Calculated properties

Q: What does r²SCAN+rVV10 give for VGaF3 (space group Pm-3m) (biaxial ε∥ = +1%, (001) plane)?
A: The volume per atom is 14.0 Å³/atom.

Q: What does PET-OMat-S (machine-learned potential) give for Y2FeC2 (space group C2/m) (biaxial ε∥ = -1.5%, (001) plane)?
A: The volume per atom is 15.3 Å³/atom.

When PbHfS3 (Pnma) is measured, the volume is 23.40 Å³/atom (diffraction).
Q: What does DFT-HSE06 give for PbHfS3 (space group Pm-3m)?
A: The volume per atom is 24.0 Å³/atom.

Q: What does DFT-HSE06 give for MoCo4Ga3 (space group P4/mmm)?
A: The volume per atom is 11.6 Å³/atom.

Task: estimate the optPBE-vdW result for AuCuS (space group Cmcm).
Answer: volume per atom 19.4 Å³/atom

Q: What does DFT-r2SCAN give for LiMn3O6 (space group C2/m)?
A: The volume per atom is 10.6 Å³/atom.

Experiment gives TiAu (Pm-3m) at ambient pressure a volume of 17.23 Å³/atom (diffraction).
Q: What does EAM (force field) give for B19 TiAu (space group Pmma) (at 10 GPa)?
A: The volume per atom is 16.7 Å³/atom.

Task: estimate the DFT-r2SCAN result for ZrSeTe (space group I2_12_12_1).
Answer: volume per atom 38.1 Å³/atom

Task: estimate the DFT-r2SCAN result for Sr3BiO6 (space group R-3) (-0.5% uniaxial strain parallel to [0001]).
Answer: volume per atom 16.5 Å³/atom

When Nb6C5 (C2/m) is measured, the volume is 12.00 Å³/atom (diffraction).
Q: What does SG4 give for monoclinic Nb6C5?
A: The volume per atom is 11.9 Å³/atom.

Task: estimate the DFT-PBEsol result for InAlPSb (space group P3m1).
Answer: volume per atom 27.2 Å³/atom

Task: estimate the SevenNet-l3i5 (machine-learned potential) result for Li2CdPbO4 (space group P2/m).
Answer: volume per atom 12.2 Å³/atom

Q: What does DFT-PBEsol give for Ni12AlP3 (space group P4/mmm) (biaxial ε∥ = +1.6%, (100) plane)?
A: The volume per atom is 10.5 Å³/atom.

As measured, NbSn2 (Fddd) has a volume of 22.19 Å³/atom (diffraction).
Task: estimate the DFT-PBEsol result for NbSn2 (space group Fddd).
Answer: volume per atom 21.9 Å³/atom

Task: estimate the SCAN+rVV10 result for TaP (space group I4_1md) (-2% uniaxial strain parallel to [001]).
Answer: volume per atom 15.3 Å³/atom

Q: What does PET-MAD-S 1.6 (machine-learned potential) give for Sn4B2TeSe (space group P-6m2)?
A: The volume per atom is 20.8 Å³/atom.